First-principles data

- ordered CuAl0.5Ga0.5O2 (space group P-3m1, No. 164), -0.8% isotropic strain within the (10-10) plane: SevenNet-l3i5 (machine-learned potential) mean atomic volume 10.7 Å³ per atom
- CsCdF2I (space group Pmmm, No. 47), -1% isotropic strain within the (001) plane: DFT-PBE electron band mass 0.37 mₑ
- Cs2Cd3As2Se (space group P6/mmm, No. 191): PET-OMat-S+D3(BJ) (machine-learned potential) (remark: without LO-TO splitting) highest phonon wavenumber at q = 0 (without LO–TO splitting) 256 cm⁻¹
- intermetallic Fe5Co3 (space group Im-3m, No. 229): WC density of states within about 0.2 eV of the Fermi energy 0.510 states/eV per atom, electron spin polarization in an energy window around E_F -32.18 %, largest on-site spin moment 2.677 μB
- Sb2S2Te (space group I4/mmm, No. 139): PET-OMat-S (machine-learned potential) mean atomic volume 25.9 Å³ per atom
- InAlSb2 (space group P-4m2), +0.8% uniaxial strain along [001]: DFT-PBEsol mean atomic volume 31.6 Å³ per atom
- cubic perovskite lead metastannate (space group Pm-3m, No. 221): PET-OMAD-S (machine-learned potential) Hill shear modulus 80.78 GPa, isotropic Young's modulus in the Voigt–Reuss–Hill (VRH) scheme 206.7 GPa, single-crystal elastic constant C11 282.8 GPa, single-crystal elastic constant C12 92.46 GPa, single-crystal elastic constant C44 72.38 GPa
- BaSr2Ti3O9 (barium strontium titanium oxide) (space group P4/mmm, No. 123), uniaxial [110] strain of +3%: rigid-ion Morse (force field) mean atomic volume 12.5 Å³ per atom
- ordered GaTe0.25Se0.5S0.25 (space group P3m1, No. 156): PBE+D3(BJ) hole conductivity effective mass (directional harmonic mean) 0.244 mₑ
- zinc-blende Si0.5Ge0.5, shear strain of +1.8% between the [110] and [001] directions: DFT-r2SCAN (remark: without LO-TO splitting) highest phonon wavenumber at q = 0 (without LO–TO splitting) 418 cm⁻¹; vs experiment: Si0.5Ge0.5 (diamond-type random alloy, Fd-3m): highest zone-centre phonon 490 cm⁻¹ (film, 300 K, Raman scattering)
- YInAlN3 (space group P4mm), at 3 GPa: DFT-PBEsol mean atomic volume 11.9 Å³ per atom
- Ca2TiSnO6 (calcium titanium tin oxide) (space group P4/mmm, No. 123), at 12 GPa: B3LYP calculated smallest direct gap 4.438 eV
- ordered Ba0.5Sr0.5TiO3 (space group Cm, No. 8): optB86b-vdW electron band mass 0.78 mₑ
- cadmium(II) telluride (CdTe): DFT-r2SCAN total energy per atom referenced to the wurtzite (B4) structure -3.07 meV atom⁻¹
- ordered Si0.5Ge0.125Sn0.375 (space group Cm, No. 8): SCAN (remark: doubtful: it includes the strain energy of another functional's geometry) formation energy per atom 0.21 eV atom⁻¹
- Na4TeO5 (space group P-1, No. 2), -2.4% isotropic strain within the (100) plane: DFT-PBE (remark: doubtful) hole conductivity effective mass (directional harmonic mean) 6.914 mₑ